{"compound": "Li2HfBr6", "space_group": "P-31m", "method": "HSE06+D3", "length of lattice vector a [Å]": 6.665, "lattice parameter c [Å]": 6.451, "density [g/cc]": 4.495, "average nearest-neighbor distance [Å]": 2.630}
{"compound": "Rb3BAs2", "space_group": "C2/c", "system": "pressurized to 1.5 GPa", "method": "HSE", "length of lattice vector a [Å]": 9.589, "lattice constant b [Å]": 9.241, "lattice parameter c [Å]": 9.458, "density [g/cc]": 3.541, "average nearest-neighbor distance [Å]": 2.556, "shortest As nearest-neighbour distance [Å]": 1.860, "experiment": "Rb3BAs2 (C2/c): a = 9.772, b = 9.443, c = 9.649 Å (on the paper's own axes); Rb3BAs2 (monoclinic, C2/c) at ambient pressure: density 3.334 g/cm³ (single crystal, X-ray density)"}
{"compound": "Ga2AlP2As", "space_group": "Imm2", "method": "r²SCAN", "length of lattice vector a [Å]": 3.908, "lattice constant b [Å]": 11.72, "lattice parameter c [Å]": 5.526, "density [g/cc]": 3.979, "average nearest-neighbor distance [Å]": 2.375, "shortest As nearest-neighbour distance [Å]": 2.430}
{"compound": "Pt5PdGe2Si", "space_group": "Amm2", "method": "GGA-PBEsol", "length of lattice vector a [Å]": 3.561, "lattice constant b [Å]": 11.39, "lattice parameter c [Å]": 6.576, "density [g/cc]": 15.62, "average nearest-neighbor distance [Å]": 2.485}
{"compound": "ZrTe (zirconium monotelluride)", "space_group": "P-6m2", "method": "r²SCAN", "length of lattice vector a [Å]": 3.806, "lattice parameter c [Å]": 3.868, "density [g/cc]": 7.488, "average nearest-neighbor distance [Å]": 2.927, "shortest Te nearest-neighbour distance [Å]": 2.927, "longest Te bond length in the first coordination shell [Å]": 2.927, "experiment": "a = 3.763, c = 3.862 Å (diffraction)"}
{"compound": "GaBP2", "space_group": "P-4m2", "system": "pressurized to 8 GPa", "method": "r²SCAN", "length of lattice vector a [Å]": 3.414, "lattice parameter c [Å]": 5.058, "density [g/cc]": 4.014, "average nearest-neighbor distance [Å]": 2.070, "shortest P nearest-neighbour distance [Å]": 2.009, "longest P bond length in the first coordination shell [Å]": 2.252}
{"compound": "W2IrPt", "space_group": "Pmmm", "method": "r²SCAN", "length of lattice vector a [Å]": 2.734, "lattice constant b [Å]": 4.024, "lattice parameter c [Å]": 5.479, "density [g/cc]": 20.80, "average nearest-neighbor distance [Å]": 2.692}
{"compound": "stannite Ag2ZnGeS4", "method": "r²SCAN", "length of lattice vector a [Å]": 5.321, "lattice parameter c [Å]": 12.12, "density [g/cc]": 4.666, "average nearest-neighbor distance [Å]": 2.330, "experiment": "a = 5.746, c = 10.332 Å (Cu2FeSnS4 type, powder XRD); Ag2ZnGeS4 (tetragonal): density 4.6799 g/cm³ (calculated from X-ray lattice parameters)"}
{"compound": "YPtAuAg", "space_group": "I-4m2", "system": "+0.5% uniaxial strain along [001]", "method": "r²SCAN", "length of lattice vector a [Å]": 4.212, "lattice parameter c [Å]": 8.459, "density [g/cc]": 13.03, "average nearest-neighbor distance [Å]": 2.978, "shortest Ag nearest-neighbour distance [Å]": 2.978, "longest Ag bond length in the first coordination shell [Å]": 2.984}
{"compound": "HfZrNiS4", "space_group": "Cm", "system": "biaxially strained by -1% in the (001) plane", "method": "r²SCAN", "length of lattice vector a [Å]": 13.05, "lattice constant b [Å]": 3.636, "lattice parameter c [Å]": 6.287, "density [g/cc]": 5.743, "average nearest-neighbor distance [Å]": 2.350, "shortest Hf nearest-neighbour distance [Å]": 2.507}
{"compound": "ZrGeO4 (zirconium germanate)", "space_group": "Cmmm", "method": "r²SCAN", "length of lattice vector a [Å]": 6.529, "lattice constant b [Å]": 6.682, "lattice parameter c [Å]": 3.066, "density [g/cc]": 5.657, "average nearest-neighbor distance [Å]": 1.938, "shortest O nearest-neighbour distance [Å]": 1.881}
{"compound": "Ni2Pt", "space_group": "P-3m1", "method": "r²SCAN", "length of lattice vector a [Å]": 2.644, "lattice parameter c [Å]": 6.200, "density [g/cc]": 13.82, "average nearest-neighbor distance [Å]": 2.495, "mean bond length at the Ni site for 12-fold coordination [Å]": 2.589}